Calculated properties

Formula, Symmetry, Case, Theory, Remark, Result, measured
sulvanite-type Cu3TaS4, P-43m, -, r2SCAN meta-GGA, -, "hole mass in the heaviest direction 0.99 mₑ; holes' distance to the next band at their edge 0.00 eV; electrons' least distance to the next band, among the states near their edge 0.46 eV; holes' least distance to the next band, among the states near their edge 0.00 eV", -
GaBaSbO, "Pmn21, orthorhombic", -, HSE06 hybrid DFT, -, calculated least direct gap 1.60 eV; calculated band gap with spin-orbit coupling 1.50 eV, -
SnSrGeSe3S, "Ama2, orthorhombic", -, "at 0 K, r²SCAN+rVV10", -, largest clamped Pockels coefficient r 38.64 pm/V; clamped n³r in the best direction 898.0 pm/V; largest clamped n³r over the permittivity along the field 26.44 pm/V, -
CaNbO2N, Cc, -, "r²SCAN, at 0 K, by one route", -, spontaneous polarisation 99.8 μC/cm², -
Ba2O3H3I, "P-62m, hexagonal", -, r²SCAN+rVV10, -, "lowest optical vibration at Γ 52 cm⁻¹; highest vibration at Γ, with the longitudinal shift 3649 cm⁻¹; mean frequency of the polar vibrations 75 cm⁻¹", -
Pb2CaP2, "P63/mmc, hexagonal", -, r2SCAN meta-GGA, -, electronic permittivity 10.13, -
SnHgBa, "P63/mmc, hexagonal", -, r²SCAN+rVV10, -, plasmonic quality −ε1/ε2 at 633 nm 0.41; reflectance at 633 nm 54 %; transmittance of daylight through a film 10 nm thick 38 %; contrast of the reflectance between polarisations at 633 nm 40 points, -
orthorhombic Cu3AsS4, -, -, HSE06 hybrid DFT, -, energy of formation -0.31 eV per atom, "formation enthalpy = -172.2 kJ/mol (powder, 298 K, EMF)"
calcite-type InBO3, R-3c, -, HSE06 hybrid DFT, -, energy of formation -2.14 eV per atom, -
InGaTe5, I-4, -, HSE06 hybrid DFT, -, calculated band gap 1.54 eV, -
Al4CuScLi2, "P4/mmm, tetragonal", -, DFT (PBE), -, energy of formation -0.26 eV per atom, -
Sr2Y4As3, P-3m1, pair: Sr Y, "PET-MAD, in a cluster expansion on structures that the potential relaxed and DFT didn't", or higher, temperature of full disorder by a learned potential's cluster expansion 4000 K, -
beta-MoB2, "R-3m, rhombohedral", -, r2SCAN meta-GGA, -, width of the hyperbolic range of photon energy 0.00 eV; chroma C* 4; lightness L* 74; redness a* 0.00; yellowness b* 4; least plasma energy over polarisations 5.58 eV, -
Cu2YbLiP2, "P-3m1, trigonal", -, DFT (PBEsol), -, "energy to lift an f electron into the empty bands, in the Hubbard-I limit 6.6 eV", -
Os4BaKP4, "Cmmm, orthorhombic", -, "PBEsol, at 300 K with vibrations", -, volume at 300 K with vibrations by PBEsol 19.70 Å³ per atom, -
Li5Ge2, "R-3m, rhombohedral", -, r2SCAN meta-GGA, -, net moment 0.00 μB per atom, -
LiI3, P42/m, -, r²SCAN with spin-orbit coupling, -, spin splitting at the valence edge in r2SCAN 0.000 meV; Rashba coefficient of the valence edge in r2SCAN 0.00 eV Å; spin splitting at the conduction edge in r2SCAN 0.000 meV; Rashba coefficient of the conduction edge in r2SCAN 0.00 eV Å; valley splitting of the valence edge in r2SCAN 0.000 meV, -
MoNbTi6, "R-3m, rhombohedral", -, "r²SCAN, from the Fermi surface", -, mean plasma frequency 3.62 eV, -
Na2CaSiO4, P213, -, r2SCAN meta-GGA, without LO-TO splitting, top optical phonon 1012 cm⁻¹, -
Ag2Zr3Yb, "P4/mmm, tetragonal", -, anisotropic Eliashberg theory in PBEsol, -, superconducting temperature by anisotropic Eliashberg theory 2.8 K, -
zircon-type VYO4, -, temperature: 300, "Boltzmann equation in PET-MAD, on a structure that the potential relaxed and DFT didn't", -, share of the lattice thermal conductivity that is tunnelling between modes at 300 K by the Boltzmann equation in a learned potential 4 %; share of the heat-carrying phonons' scattering that is by four-phonon collisions at 300 K by the Boltzmann equation in a learned potential 9 %; free path beyond which half of the heat is carried at 300 K by the Boltzmann equation in a learned potential 22.6 nm; lattice thermal conductivity along a at 300 K by the Boltzmann equation in a learned potential 7.33 W/(m K); lattice thermal conductivity along b at 300 K by the Boltzmann equation in a learned potential 7.33 W/(m K); lattice thermal conductivity along c at 300 K by the Boltzmann equation in a learned potential 12.94 W/(m K), "thermal conductivity = 8.9 W/(m K) (in the basal plane, 295 K, quasi-one-dimensional flash method), thermal conductivity = 12.1 W/(m K) (along c, 295 K, quasi-one-dimensional flash method)"
InKO2, "R-3m, rhombohedral", -, DD-r²SCANH with spin-orbit coupling, -, calculated band gap 5.04 eV, -
BCl3, "P63/m, hexagonal", -, r2SCAN meta-GGA, -, calculated band gap 5.16 eV, -
Cs2SCl6, "Fm-3m, cubic", -, r²SCAN+rVV10, -, energy of formation -1.31 eV per atom, -
NiTeO4, "Cmmm, orthorhombic", -, r²SCAN+rVV10, -, energy of formation -1.17 eV per atom, -
1T-RhTe2, "P-3m1, trigonal", -, r2SCAN meta-GGA, -, resistivity at 300 K 37.4 μΩ cm, -
Zn2Li3NaCl8, "P1, triclinic", -, r²SCAN+rVV10, -, shear modulus 5.2 GPa; Young's modulus 14 GPa, -
MoCs2Se4, "Pnma, orthorhombic", -, r²SCAN+rVV10, -, change of the mean refractive index with pressure 100.25 10⁻³ per GPa; largest stress-optic coefficient 75.85 per TPa; largest acousto-optic figure of merit for longitudinal sound 417.4 10⁻¹⁵ s³/kg; largest Brillouin figure n⁷p²/ρv 2062.3 10⁻⁹ m² s/kg, -
KIO3, "Cm, monoclinic", -, r2SCAN meta-GGA, -, volume 17.8 Å³ per atom, KIO3 (P1): volume = 17.76 Å³/atom (diffraction)
Ga4Mg3Se4S5, "P-3m1, trigonal", -, HSE06 hybrid DFT, -, calculated band gap 2.41 eV, -
Bi3Ba2, "Immm, orthorhombic", -, "r²SCAN+rVV10, Reuss's bound at 300 K", -, Reuss bulk modulus at 300 K by r2SCAN 34.1 GPa, -
Zn2(HCO2)3(OH), "P1, triclinic", -, r2SCAN meta-GGA, -, density 3.00 g/cm³; cohesive energy 4.52 eV/atom, -